First-principles data

Ba7AuBi2O2 [I4/mmm, tetragonal] / r2SCAN+rVV10 / mean atomic volume 34 Å³ per atom
Zr5In2C3 [R-3m, rhombohedral] / r²SCAN / mean atomic volume 17 Å³ per atom
Sr4SbNTe [Cmcm] / r2SCAN+rVV10 / mean atomic volume 31 Å³ per atom
HfTiGa2 [P4/mmm, tetragonal] / r²SCAN / mean atomic volume 17 Å³ per atom
RbK2HfI8 [P2/m, monoclinic] / r2SCAN+rVV10 / mean atomic volume 47 Å³ per atom
Ca2PdPt [P4/mmm, tetragonal] / r²SCAN / mean atomic volume 21 Å³ per atom
PdCd2Ga [P63/mmc] / r²SCAN / mean atomic volume 18 Å³ per atom
La2RuSn4 [Amm2, orthorhombic] / r²SCAN / mean atomic volume 27 Å³ per atom
Tl3Y3TiS8 [R-3m, rhombohedral] / r2SCAN+rVV10 / mean atomic volume 26 Å³ per atom
Hf4ZrFe5 [P4/mmm, tetragonal] / r²SCAN / mean atomic volume 16 Å³ per atom
Y2Rh2Zn3 [C2/m, monoclinic] / r²SCAN / mean atomic volume 18 Å³ per atom
NaW2O2Br6 [Imm2] / r2SCAN+U+rVV10 / mean atomic volume 24 Å³ per atom
BaCa2Al9 [R-3m] / r²SCAN / mean atomic volume 21 Å³ per atom
Ag3AlS3 [P21/c, monoclinic] / r²SCAN / mean atomic volume 20 Å³ per atom
Cr2MnCo [P4mm, tetragonal] / r²SCAN / mean atomic volume 12 Å³ per atom
Ti4PdZn [P4/mmm, tetragonal] / r²SCAN / mean atomic volume 16 Å³ per atom
Sr3Pt2Ga4 [C2/m, monoclinic] / r²SCAN / mean atomic volume 24 Å³ per atom
NaBaEuSi3O9 [P212121] / r²SCAN / mean atomic volume 14 Å³ per atom; vs observed: volume = 13.52 Å³/atom (293 K, diffraction)
K2Tl2ZnF6 [C2/m] / r²SCAN / mean atomic volume 19 Å³ per atom
V2Si2O7 [P-1] / r2SCAN+U / mean atomic volume 11 Å³ per atom
C3H10BaNO9P3 [P-1, triclinic] / r2SCAN+rVV10 / mean atomic volume 10 Å³ per atom; vs observed: volume = 10.11 Å³/atom (293 K, diffraction)
Ag3Mg2SnS6 [C2/m] / r²SCAN / mean atomic volume 19 Å³ per atom
CaBe2Ge2 [P4/nmm, tetragonal] / r²SCAN / mean atomic volume 16 Å³ per atom; vs observed: volume = 16.03 Å³/atom (diffraction)
Ag12Te6Se [R-3, rhombohedral] / r²SCAN / mean atomic volume 24 Å³ per atom
Ba8PdN2 [C2/m, monoclinic] / r2SCAN+rVV10 / mean atomic volume 50 Å³ per atom
In2PaTaO8 [Cmmm] / r²SCAN / mean atomic volume 13 Å³ per atom
Y8PtAs3Se4 [R-3m, rhombohedral] / r²SCAN / mean atomic volume 24 Å³ per atom
Y2Sc [R3m, rhombohedral] / r²SCAN / mean atomic volume 30 Å³ per atom
Ba3As2O6 [P-1, triclinic] / r²SCAN / mean atomic volume 19 Å³ per atom
Hf4AgAuN2 [Amm2] / r²SCAN / mean atomic volume 16 Å³ per atom
La3Zn3Ge2 [Cmcm] / r²SCAN / mean atomic volume 25 Å³ per atom
Rb3UNp2S6 [C2/m, monoclinic] / r2SCAN+rVV10 / mean atomic volume 29 Å³ per atom